DFT-PBEsol predicts that TiMo3N4 [P-6m2] (+0.8% uniaxial strain along [11-20]) has a c of 11.21 Å, a ρ_calc of 8.323 g/cm3, an average nearest-neighbor distance of 2.131 Å, a minimum first-shell coordination distance d_min of Mo of 2.118 Å, a distance from Mo to its farthest first-shell neighbor of 2.220 Å and an average Poisson strain of -0.181 %.
DFT-PBE predicts that CuIn4 [I4/mmm] (+1.5% uniaxial deformation along [100]) has a c of 21.46 Å, a ρ_calc of 7.333 g/cm3, an average nearest-neighbor distance of 3.044 Å, a minimum first-shell coordination distance d_min of Cu of 2.878 Å, a distance from Cu to its farthest first-shell neighbor of 2.878 Å and an average Poisson strain of -0.583 %.
DFT-PBEsol predicts that gamma-TiAl [P4/mmm] (-2% uniaxial strain along [100]) has a c of 4.081 Å, a ρ_calc of 3.972 g/cm3, an average nearest-neighbor distance of 2.740 Å, a minimum first-shell coordination distance d_min of Al of 2.740 Å, a distance from Al to its farthest first-shell neighbor of 2.828 Å and an average Poisson strain of 0.545 %. When TiAl (tetragonal P4/mmm) is measured, a = 2.826, c = 4.074 Å (phase in multiphase Dy-doped Ti-Al alloy, XRD Rietveld refinement). When unstrained TiAl (γ, P4/mmm) is measured, the density is 3.7 g/cm³.
PBE+D3(BJ) gives NbSn3Se8 [P-6m2] (-1.2% uniaxial strain along [11-20]) a c of 23.57 Å, a ρ_calc of 6.434 g/cm3, an average nearest-neighbor distance of 2.729 Å, a minimum first-shell coordination distance d_min of Se of 2.646 Å, a distance from Se to its farthest first-shell neighbor of 2.779 Å and an average Poisson strain of 0.331 %.
DFT-PBEsol predicts that Sc3GaN4 [R-3m] (+0.75% uniaxial deformation along [11-20]) has a c of 60.44 Å, a ρ_calc of 5.016 g/cm3, an average nearest-neighbor distance of 2.188 Å, a minimum first-shell coordination distance d_min of Sc of 2.205 Å, a distance from Sc to its farthest first-shell neighbor of 2.237 Å and an average Poisson strain of -0.178 %.
DFT-r2SCAN predicts that BaAu5 [P6/mmm] (remark: doubtful) has a c of 4.543 Å. Experimentally, it has a = 5.69, c = 4.542 Å (diffraction).
DFT-PBEsol gives KLaSn2O6 [P4/mmm] (+0.8% equibiaxial strain in (100)) a c of 8.241 Å, a ρ_calc of 6.268 g/cm3, an average nearest-neighbor distance of 2.194 Å, a minimum first-shell coordination distance d_min of La of 2.686 Å, a distance from La to its farthest first-shell neighbor of 2.867 Å and a strain perpendicular to the (100) plane of -0.452 %.
DFT-PBEsol predicts that Cu2CdSnO4 [P312] (+2% biaxial strain in the (10-10) plane) has a c of 11.82 Å, a ρ_calc of 6.224 g/cm3, an average nearest-neighbor distance of 1.925 Å, a minimum first-shell coordination distance d_min of O of 1.807 Å, a distance from O to its farthest first-shell neighbor of 1.880 Å and a strain perpendicular to the (10-10) plane of -2.090 %.
DFT-PBEsol predicts that BaPbZr2O6 [I4mm] (-0.5% uniaxial deformation along [100]) has a c of 8.434 Å, a ρ_calc of 7.094 g/cm3, an average nearest-neighbor distance of 2.181 Å, a minimum first-shell coordination distance d_min of Ba of 2.859 Å, a distance from Ba to its farthest first-shell neighbor of 3.078 Å and an average Poisson strain of 0.143 %.
DFT-PBE predicts that ZrGeSi4N8 [R3m] (+1% equibiaxial strain in (11-20)) has a c of 14.47 Å, a ρ_calc of 4.666 g/cm3, an average nearest-neighbor distance of 1.873 Å, a minimum first-shell coordination distance d_min of Si of 1.759 Å, a distance from Si to its farthest first-shell neighbor of 2.021 Å and a strain perpendicular to the (11-20) plane of -0.468 %.
DFT-PBE gives Na2CaNI [P4/mmm] (-3% uniaxial deformation along [100]) a c of 4.757 Å, a ρ_calc of 3.294 g/cm3, an average nearest-neighbor distance of 2.609 Å, a minimum first-shell coordination distance d_min of I of 3.384 Å, a distance from I to its farthest first-shell neighbor of 3.469 Å and an average Poisson strain of 0.553 %.
DFT-PBEsol gives Pt3Ni5Si4 [P3m1] (+0.75% equibiaxial strain in (10-10)) a c of 11.25 Å, a ρ_calc of 11.09 g/cm3, an average nearest-neighbor distance of 2.336 Å, a minimum first-shell coordination distance d_min of Si of 2.248 Å, a distance from Si to its farthest first-shell neighbor of 2.977 Å and a strain perpendicular to the (10-10) plane of -0.797 %.
DFT-PBE predicts that Sr3CuFe2O6 [P4/mmm] (+1.5% uniaxial strain along [100]) has a c of 10.60 Å, a ρ_calc of 5.332 g/cm3, an average nearest-neighbor distance of 2.130 Å, a minimum first-shell coordination distance d_min of Cu of 1.960 Å, a distance from Cu to its farthest first-shell neighbor of 2.001 Å and an average Poisson strain of -0.420 %.
DFT-PBEsol predicts that Li7Mg [P-6m2] (+1.6% equibiaxial strain in (0001)) (remark: doubtful: the k-mesh, or the interpolation on it, may be too coarse) has a c of 4.990 Å, a ρ_calc of 0.735 g/cm3, an average nearest-neighbor distance of 3.065 Å, a minimum first-shell coordination distance d_min of Li of 3.064 Å, a distance from Li to its farthest first-shell neighbor of 3.106 Å and a strain perpendicular to the (0001) plane of -0.822 %.
DFT-PBE predicts that zirconium silicon sulfide [P4/nmm] (-0.8% uniaxial deformation along [100]) has a c of 8.193 Å, a ρ_calc of 4.902 g/cm3, an average nearest-neighbor distance of 2.608 Å, a minimum first-shell coordination distance d_min of Si of 2.502 Å, a distance from Si to its farthest first-shell neighbor of 2.820 Å and an average Poisson strain of 0.211 %. Measurements on unstrained ZrSiS (P4/nmm) find a = 3.55, c = 8.07 Å (diffraction). Measurements on unstrained ZrSiS (tetragonal, P4/nmm) find a density of 4.96 g/cm³ (calculated from X-ray cell).
DFT-PBEsol predicts that delta′-niobium(III) nitride [P63/mmc] (-3% equibiaxial strain in (10-10)) has a c of 5.341 Å, a ρ_calc of 8.860 g/cm3, an average nearest-neighbor distance of 2.154 Å, a minimum first-shell coordination distance d_min of N of 2.154 Å, a distance from N to its farthest first-shell neighbor of 2.179 Å and a strain perpendicular to the (10-10) plane of 2.138 %. When unstrained NbN (fcc, Fm-3m) is measured, the density is 8.47 g/cm³. When unstrained NbN (δ', anti-NiAs type, P63/mmc) is measured, a = 2.968, c = 5.535 Å (nominal formula, NbNx).
DFT-r2SCAN predicts that SnGe [R-3m] (-4.5% equibiaxial strain in (11-20)) has a c of 20.52 Å, a ρ_calc of 5.755 g/cm3, an average nearest-neighbor distance of 2.552 Å, a minimum first-shell coordination distance d_min of Ge of 2.518 Å, a distance from Ge to its farthest first-shell neighbor of 2.592 Å and a strain perpendicular to the (11-20) plane of 3.854 %.
DFT-PBE predicts that Al4HfZrC5 [R3m] (-0.75% uniaxial deformation along [11-20]) has a c of 41.10 Å, a ρ_calc of 5.517 g/cm3, an average nearest-neighbor distance of 2.088 Å, a minimum first-shell coordination distance d_min of C of 1.949 Å, a distance from C to its farthest first-shell neighbor of 2.389 Å and an average Poisson strain of 0.166 %.
DFT-PBE gives Ti2CoCu [P4/mmm] (+1% equibiaxial strain in (100)) a c of 6.353 Å, a ρ_calc of 6.480 g/cm3, an average nearest-neighbor distance of 2.609 Å, a minimum first-shell coordination distance d_min of Ti of 2.586 Å, a distance from Ti to its farthest first-shell neighbor of 3.329 Å and a strain perpendicular to the (100) plane of -1.389 %.
DFT-PBEsol predicts that Pb2TiTaO6 [P4/mmm] (-0.5% uniaxial deformation along [100]) has a c of 7.997 Å, a ρ_calc of 9.683 g/cm3, an average nearest-neighbor distance of 2.131 Å, a minimum first-shell coordination distance d_min of Pb of 2.688 Å, a distance from Pb to its farthest first-shell neighbor of 2.961 Å and an average Poisson strain of 0.126 %.
DFT-PBE gives Mg3ZnO4 [R-3m] (-0.5% uniaxial strain along [11-20]) a c of 29.59 Å, a ρ_calc of 4.316 g/cm3, an average nearest-neighbor distance of 2.124 Å, a minimum first-shell coordination distance d_min of Zn of 2.157 Å, a distance from Zn to its farthest first-shell neighbor of 2.172 Å and an average Poisson strain of 0.113 %.
DFT-r2SCAN predicts that AgSn [P63/mmc] (remark: doubtful) has a c of 5.566 Å.
DFT-PBE gives Sc2AsPO8 [I-4m2] (+3% uniaxial deformation along [100]) a c of 5.958 Å, a ρ_calc of 3.834 g/cm3, an average nearest-neighbor distance of 1.731 Å, a minimum first-shell coordination distance d_min of P of 1.558 Å, a distance from P to its farthest first-shell neighbor of 1.563 Å and an average Poisson strain of -0.480 %.
PBE+D3(BJ) predicts that CaHg2Sb2 [I4/mmm] (remark: doubtful) has a c of 16.25 Å.
DFT-PBE predicts that LiPtF6 [R-3] has a c of 13.68 Å, a ρ_calc of 4.959 g/cm3 and an average nearest-neighbor distance of 1.938 Å. Experimentally, it has a = 5.024, c = 13.623 Å.
DFT-PBEsol gives CdZn2In2O6 [R3m] (+1.6% equibiaxial strain in (11-20)) a c of 43.76 Å, a ρ_calc of 6.280 g/cm3, an average nearest-neighbor distance of 2.051 Å, a minimum first-shell coordination distance d_min of In of 1.993 Å, a distance from In to its farthest first-shell neighbor of 2.285 Å and a strain perpendicular to the (11-20) plane of -1.726 %.
DFT-PBE predicts that SrCaZrTiO6 [P4/n] (-2.4% uniaxial strain along [110]) has a c of 8.172 Å, a ρ_calc of 4.766 g/cm3, an average nearest-neighbor distance of 2.090 Å, a minimum first-shell coordination distance d_min of Sr of 2.576 Å, a distance from Sr to its farthest first-shell neighbor of 2.787 Å and an average Poisson strain of 0.490 %.
DFT-PBE predicts that Zr2GeSiO8 [I-4] (-1.6% uniaxial deformation along [100]) has a c of 10.71 Å, a ρ_calc of 5.487 g/cm3, an average nearest-neighbor distance of 1.796 Å, a minimum first-shell coordination distance d_min of Si of 1.669 Å, a distance from Si to its farthest first-shell neighbor of 1.673 Å and an average Poisson strain of 0.548 %.
DFT-PBEsol gives CaZn3O4 [R3m] (-2.4% uniaxial deformation along [11-20]) a c of 32.95 Å, a ρ_calc of 4.878 g/cm3, an average nearest-neighbor distance of 1.975 Å, a minimum first-shell coordination distance d_min of Ca of 2.119 Å, a distance from Ca to its farthest first-shell neighbor of 2.289 Å and an average Poisson strain of 0.523 %.
DFT-PBE gives MgCu2 [I4/mmm] (-1.5% uniaxial strain along [100]) (remark: doubtful) a c of 8.778 Å and a distance from Cu to its farthest first-shell neighbor of 3.210 Å.
DFT-PBEsol predicts that Sc2AgCuCl8 [P-4] (+3% biaxial strain in the (110) plane) has a c of 10.91 Å, a ρ_calc of 2.655 g/cm3, an average nearest-neighbor distance of 2.333 Å, a minimum first-shell coordination distance d_min of Sc of 2.341 Å, a distance from Sc to its farthest first-shell neighbor of 2.353 Å and a strain perpendicular to the (110) plane of -2.831 %.
DFT-PBEsol predicts that TiIn3O6 [R3] (+3.6% uniaxial deformation along [11-20]) has a c of 14.11 Å, a ρ_calc of 6.549 g/cm3, an average nearest-neighbor distance of 2.052 Å, a minimum first-shell coordination distance d_min of In of 2.124 Å, a distance from In to its farthest first-shell neighbor of 2.404 Å and an average Poisson strain of -1.314 %.